DFT results

| compound | space group | case | functional | remark | result | expt. |
|---|---|---|---|---|---|---|
| TlKTeSe4 | Cm, monoclinic | biaxial ε∥ = +1.6%, (001) plane | r2SCAN+SOC | - | theoretical energy gap 0.92 eV | - |
| Zr5MoSi4 | P4/m | - | r²SCAN | - | phonon-limited basal-plane resistivity at 300 K 19.02 μΩ·cm; c-axis resistivity due to electron-phonon scattering at 300 K 24.97 μΩ·cm; electron-phonon coupling constant λ 0.211; mean free path le of conduction electrons at 300 K 9.950 nm | - |
| Hg2ZnMg3O6 | Pm, monoclinic | - | r2SCAN+D3(BJ)-ATM | - | ΔE_mix vs. R-3m Zn2HgO3 and R-3m Mg2HgO3 -0.958 meV per atom | - |
| Zn2Ag4CaSr5 | C2/m, monoclinic | - | LDA | - | heat of formation -0.19 eV atom⁻¹ | - |
| elemental nitrogen (N) | P63/mmc, hexagonal | uniaxial [11-20] strain of +1.5% | BEEF-vdW | - | theoretical energy gap 6.91 eV | N2 (Pa-3): optical gap 8.5 eV (film, 6 K, VUV absorption) |
| Al4InP2As3 | R3m, rhombohedral | - | PET-OMat-S (machine-learned potential) | - | incompressibility 67 GPa | - |
| LaHgS2 | Pmma | - | HSE | - | mean density of states in a window of roughly ±0.2 eV centred on EF 0.557 states/eV per atom | - |
| AlMo2Sb3 | P-4m2, tetragonal | - | optB86b-vdW+SOC | - | mean density of states in a window of roughly ±0.2 eV centred on EF 0.722 states/eV per atom; largest single-site spin moment (m_max) 0.478 μB; largest orbital moment magnitude on any atom 0.004 μB | - |
| wurtzite magnesium telluride | P63mc, hexagonal | - | sX-LDA | - | theoretical direct band gap 3.063 eV | band gap 3.49 eV (β, wurtzite, direct) |
| Sn6SiO8 | F-43m, cubic | - | r²SCAN | - | atomic volume 18.5 Å³/atom | Sn6SiO8 (P63mc): volume 18.77 Å³/atom (diffraction) |
| Al9WNbHf | Fmm2, orthorhombic | - | HSE | - | atomic volume 15.8 Å³/atom | - |
| SnAu7 | Fm-3m, cubic | - | HSE12 | - | atomic volume 18.2 Å³/atom | - |
| RuTaNbC | P-6m2, hexagonal | - | HSE | - | heat of formation -0.50 eV atom⁻¹ | - |
| AgKRbP | P21/m, monoclinic | - | r2SCAN+rVV10 | doubtful | direction-averaged hole mass mh (harmonic mean) 2.345 mₑ | - |
| Cu4NbCd | F-43m, cubic | - | r²SCAN | - | heat of formation 0.11 eV atom⁻¹ | - |
| BiSnCu2Au2 | I4mm, tetragonal | - | LDA | - | mean density of states in a window of roughly ±0.2 eV centred on EF 0.321 states/eV per atom | - |